Calculated properties

Calculations on TiHfCO (space group R3m, No. 160) with SevenNet-l3i5 (machine-learned potential) yield a shear modulus (VRH average) of 80.06 GPa, a VRH Young's modulus of 209.3 GPa, a stiffness matrix element C11 of 317.5 GPa, a stiffness matrix element C12 of 138.7 GPa, a stiffness matrix element C13 of 115.7 GPa and a stiffness matrix element C33 of 265.4 GPa.
With PBEsol, we obtain for ScGaO₃ (space group R3c, No. 161) (at the lattice parameters of ScAlO₃) a shear modulus (VRH average) of 84.97 GPa, a VRH Young's modulus of 229.7 GPa, a stiffness matrix element C11 of 423.7 GPa, a stiffness matrix element C12 of 257.6 GPa and a stiffness matrix element C13 of 186.5 GPa.
With MACE-MPA-0 (machine-learned potential), we obtain for Ag₄OS (space group P4̄3m, No. 215) a shear modulus (VRH average) of 5.19 GPa, a VRH Young's modulus of 15.10 GPa, a stiffness matrix element C11 of 58.86 GPa, a stiffness matrix element C12 of 51.75 GPa and a stiffness matrix element C44 of 6.70 GPa.
With PET-OMat-S (machine-learned potential), we obtain for Pb4Te3Se (space group R3m) a shear modulus (VRH average) of 14.28 GPa, a VRH Young's modulus of 37.00 GPa, a stiffness matrix element C11 of 52.74 GPa, a stiffness matrix element C12 of 18.32 GPa, a stiffness matrix element C13 of 24.29 GPa and a stiffness matrix element C33 of 35.34 GPa.
Calculations on ordered Ge₀.₂₅Si₀.₇₅C (space group P3m1, No. 156) (at the lattice parameters of SnSi₃C₄) with GFN1-xTB (tight binding) yield a shear modulus (VRH average) of 126.0 GPa, a VRH Young's modulus of 306.3 GPa, a stiffness matrix element C11 of 367.4 GPa, a stiffness matrix element C12 of 107.8 GPa and a stiffness matrix element C13 of 66.87 GPa.
Calculations on BaPbTi2O6 (space group Fm-3m) with PBE yield a shear modulus (VRH average) of 98.41 GPa, a VRH Young's modulus of 246.8 GPa, a stiffness matrix element C11 of 278.9 GPa, a stiffness matrix element C12 of 111.1 GPa and a stiffness matrix element C44 of 109.5 GPa.
Experimentally, GaP (F-43m) has a shear modulus of 56 GPa (polycrystal, 298 K) and a Poisson's ratio of 0.31 (single crystal). Experimentally, GaP (zincblende, F-43m) has a Young's modulus of 142.9 GPa (isotropic polycrystal average) and a Knoop hardness of 945 kgf/mm². Calculations on wurtzite gallium monophosphide (space group P6₃mc, No. 186) with PBEsol yield a shear modulus (VRH average) of 52.58 GPa, a VRH Young's modulus of 130.7 GPa, a relative total energy (Pa3̄ phase taken as zero) of -135.9 meV per atom, a Poisson's ratio νH in the Hill approximation of 0.243 and an empirical Vickers hardness estimate of 7.940 GPa.
As measured, Mg (P63/mmc) has a shear modulus of 17 GPa (298 K, annealed), a Young's modulus of 45 GPa (soft) and a Poisson's ratio of 0.29 (isotropic). With PET-OMAD-S (machine-learned potential), we obtain for fcc elemental magnesium a shear modulus (VRH average) of 16.63 GPa, a VRH Young's modulus of 43.93 GPa, a stiffness matrix element C11 of 54.34 GPa, a stiffness matrix element C12 of 33.99 GPa, a stiffness matrix element C44 of 23.12 GPa and a Poisson's ratio νH in the Hill approximation of 0.320.
In experiments on C (cubic, Fd-3m), the shear modulus is 532.23 GPa (298 K, quasi-isotropic). In experiments on C (diamond, Fd-3m), the Young's modulus is 1000 GPa. With rev-vdW-DF2, we obtain for 4H-carbon a shear modulus (VRH average) of 521.7 GPa, a VRH Young's modulus of 1114 GPa, a stiffness matrix element C11 of 1160 GPa, a stiffness matrix element C12 of 93.34 GPa and a stiffness matrix element C13 of 32.06 GPa.
With PBE+D3(BJ), we obtain for CdHgSSe (space group P3m1, No. 156) (remark: doubtful) a shear modulus (VRH average) of 12.47 GPa, a VRH Young's modulus of 34.66 GPa, a stiffness matrix element C11 of 70.07 GPa, a stiffness matrix element C12 of 47.82 GPa, a stiffness matrix element C13 of 38.33 GPa and a stiffness matrix element C33 of 83.94 GPa.
Calculations on ordered Ga₀.₇₅Al₀.₂₅As (space group P3m1, No. 156) with GFN1-xTB (tight binding) yield a shear modulus (VRH average) of 28.74 GPa, a VRH Young's modulus of 73.34 GPa, a stiffness matrix element C11 of 99.00 GPa, a stiffness matrix element C12 of 39.38 GPa, a stiffness matrix element C13 of 24.74 GPa and a stiffness matrix element C33 of 114.9 GPa.
With PBE, we obtain for InGaSe₃ (space group P6₃/mmc, No. 194) (remark: doubtful) a shear modulus (VRH average) of 16.48 GPa, a VRH Young's modulus of 44.89 GPa, a stiffness matrix element C11 of 74.22 GPa, a stiffness matrix element C12 of 59.28 GPa, a stiffness matrix element C13 of 30.82 GPa and a stiffness matrix element C33 of 98.55 GPa.
With SevenNet-0 (machine-learned potential), we obtain for Ba₂PTaO₆ (space group P4/mmm, No. 123) (remark: doubtful: it relaxed to a cell whose proportions differ from the given one's by over 8%) a shear modulus (VRH average) of 51.33 GPa, a VRH Young's modulus of 130.8 GPa, a stiffness matrix element C11 of 238.3 GPa, a stiffness matrix element C12 of 82.83 GPa, a stiffness matrix element C13 of 69.64 GPa and a stiffness matrix element C33 of 82.98 GPa.
Calculations on Ga₃AlN₃P (space group P3m1, No. 156) with PET-MAD-S 1.6 (machine-learned potential) yield a shear modulus (VRH average) of 78.05 GPa, a VRH Young's modulus of 199.8 GPa, a stiffness matrix element C11 of 249.1 GPa, a stiffness matrix element C12 of 98.02 GPa, a stiffness matrix element C13 of 90.14 GPa and a stiffness matrix element C33 of 309.3 GPa.
Calculations on zinc-blende AlP (space group F-43m) with PBE+D3(BJ) yield a shear modulus (VRH average) of 47.32 GPa, a VRH Young's modulus of 120.5 GPa, a stiffness matrix element C11 of 130.8 GPa, a stiffness matrix element C12 of 67.80 GPa and a stiffness matrix element C44 of 62.20 GPa.
Calculations on CdAl₂S₄ (cadmium aluminum sulfide) (space group Fd3̄m, No. 227) (at the lattice parameters of ZnAl₂S₄) with SevenNet-0 (machine-learned potential) yield a shear modulus (VRH average) of 20.13 GPa, a VRH Young's modulus of 56.89 GPa, a stiffness matrix element C11 of 117.7 GPa, a stiffness matrix element C12 of 104.2 GPa and a stiffness matrix element C44 of 40.22 GPa.
Experimentally, BP (F-43m) has a shear modulus of 136 GPa, a Young's modulus of 362 GPa (polycrystal, nanoindentation) and a Poisson's ratio of 0.15 (polycrystal, derived from nanoindentation modulus and X-ray bulk modulus). With rVV10, we obtain for BP (boron monophosphide) (space group P6̄m2, No. 187) a shear modulus (VRH average) of 43.96 GPa, a VRH Young's modulus of 108.6 GPa, a relative total energy (P63/mmc phase taken as zero) of 3.34 meV per atom and a Poisson's ratio νH in the Hill approximation of 0.235.
With PBEsol, we obtain for Y2AlN3 (space group P-3m1) (at 10 GPa) a shear modulus (VRH average) of 121.9 GPa, a VRH Young's modulus of 310.2 GPa, a stiffness matrix element C11 of 376.8 GPa, a stiffness matrix element C12 of 161.3 GPa and a stiffness matrix element C13 of 135.5 GPa.
Calculations on TiWAl6 (space group C2/m) with EAM (force field) (remark: doubtful: it relaxed to a cell whose proportions differ from the given one's by over 8%) yield a shear modulus (VRH average) of 25.58 GPa, a VRH Young's modulus of 69.46 GPa, a Poisson's ratio νH in the Hill approximation of 0.358, an isotropic aggregate VP of 4.877 km s⁻¹, a polycrystalline shear wave velocity of 2.295 km s⁻¹ and a θD^el of 300.1 K.
With MACE-MPA-0 (machine-learned potential), we obtain for RuBiFe₂O₆ (space group R3, No. 146) a shear modulus (VRH average) of 35.76 GPa, a VRH Young's modulus of 96.83 GPa, a stiffness matrix element C11 of 176.7 GPa, a stiffness matrix element C12 of 94.35 GPa, a stiffness matrix element C13 of 83.81 GPa and a stiffness matrix element C33 of 132.7 GPa.
Measurements on ZnTe (F-43m) find a shear modulus of 23.4 GPa and a Young's modulus of 61.3 GPa (bulk sample, nanoindentation). With PET-OMat-S (machine-learned potential), we obtain for wurtzite ZnTe (space group P63mc) a shear modulus (VRH average) of 20.93 GPa, a VRH Young's modulus of 53.61 GPa, a stiffness matrix element C11 of 70.78 GPa, a stiffness matrix element C12 of 31.19 GPa, a stiffness matrix element C13 of 19.00 GPa and a stiffness matrix element C33 of 86.41 GPa.
Calculations on TaVWN₃ (space group Amm2, No. 38) with PET-OMAD-S (machine-learned potential) yield a shear modulus (VRH average) of 191.8 GPa, a VRH Young's modulus of 482.1 GPa, a Poisson's ratio νH in the Hill approximation of 0.257, an isotropic aggregate VP of 6.718 km s⁻¹, a polycrystalline shear wave velocity of 3.842 km s⁻¹ and a θD^el of 594.9 K.
Calculations on Li₃RuC₄ (space group Immm, No. 71) with MACE-MPA-0 (machine-learned potential) (remark: doubtful: it relaxed to a cell whose proportions differ from the given one's by over 8%) yield a shear modulus (VRH average) of 28.96 GPa and a VRH Young's modulus of 75.89 GPa.
Calculations on ordered HgSe₀.₂₅Te₀.₇₅ (space group P4̄3m, No. 215) with PBE yield a shear modulus (VRH average) of 12.38 GPa, a VRH Young's modulus of 33.30 GPa, a stiffness matrix element C11 of 45.43 GPa, a stiffness matrix element C12 of 30.95 GPa, a stiffness matrix element C44 of 17.74 GPa and a Poisson's ratio νH in the Hill approximation of 0.345.
Calculations on LuSi2NbO8 (space group I-4m2) with SevenNet-l3i5+D3(BJ) (machine-learned potential) yield a shear modulus (VRH average) of 92.41 GPa, a VRH Young's modulus of 243.9 GPa, a stiffness matrix element C11 of 402.1 GPa, a stiffness matrix element C12 of 89.59 GPa, a stiffness matrix element C13 of 149.3 GPa and a stiffness matrix element C33 of 465.0 GPa.
Calculations on Sc₂BiFeO₆ (space group R3, No. 146) with PET-OMat-S (machine-learned potential) yield a shear modulus (VRH average) of 62.74 GPa, a VRH Young's modulus of 164.2 GPa, a stiffness matrix element C11 of 260.3 GPa, a stiffness matrix element C12 of 132.4 GPa, a stiffness matrix element C13 of 88.62 GPa and a stiffness matrix element C33 of 184.3 GPa.
Experiment gives Ag2S (α, monoclinic, P21/c) a Debye temperature of 70 K. With PBEsol, we obtain for Ag₂S (disilver sulfide) (space group Fm3̄m, No. 225) a shear modulus (VRH average) of 9.79 GPa, a VRH Young's modulus of 28.25 GPa, a stiffness matrix element C44 of 15.19 GPa, a polycrystalline shear wave velocity of 1.158 km s⁻¹ and a θD^el of 147.7 K.
With PET-OMAD-S (machine-learned potential), we obtain for CSi₂N₄ (space group P2₁/m, No. 11) a shear modulus (VRH average) of 124.9 GPa, a VRH Young's modulus of 323.1 GPa, a Poisson's ratio νH in the Hill approximation of 0.294, an empirical Vickers hardness estimate of 18.86 GPa, an isotropic aggregate VP of 11.44 km s⁻¹ and a polycrystalline shear wave velocity of 6.179 km s⁻¹.
Calculations on BiNbN₂Cl₂ (space group Cmmm, No. 65) with SevenNet-l3i5 (machine-learned potential) yield a shear modulus (VRH average) of 39.37 GPa and a VRH Young's modulus of 104.5 GPa.
With PET-MAD-S 1.6 (machine-learned potential), we obtain for YSn₃ (space group Pm3̄m, No. 221) a shear modulus (VRH average) of 9.87 GPa, a VRH Young's modulus of 27.95 GPa, a stiffness matrix element C11 of 59.83 GPa, a stiffness matrix element C12 of 53.80 GPa, a stiffness matrix element C44 of 20.59 GPa and a Poisson's ratio νH in the Hill approximation of 0.416.
Calculations on LiOsCa₂O₆ (space group Fm3̄m, No. 225) with MACE-MPA-0 (machine-learned potential) yield a shear modulus (VRH average) of 37.72 GPa, a VRH Young's modulus of 100.2 GPa, a stiffness matrix element C11 of 137.5 GPa, a stiffness matrix element C12 of 76.89 GPa and a stiffness matrix element C44 of 43.68 GPa.
In experiments on CsF (NaCl structure, Fm-3m), the shear modulus is 9.61 GPa (polycrystal, 298 K, Voigt-Reuss-Hill average of single-crystal constants, from single-crystal elastic constants), the Young's modulus is 25.41 GPa (polycrystal, 298 K, Voigt-Reuss-Hill average of single-crystal constants, from single-crystal elastic constants) and the Poisson's ratio is 0.323 (polycrystal, 298 K, Voigt-Reuss-Hill average of single-crystal constants, from single-crystal elastic constants). Calculations on CsCl-type caesium fluoride with LDA yield a shear modulus (VRH average) of 15.92 GPa, a VRH Young's modulus of 42.39 GPa, a total energy with respect to the NaCl-type structure of 56.62 meV per atom and a Poisson's ratio νH in the Hill approximation of 0.332.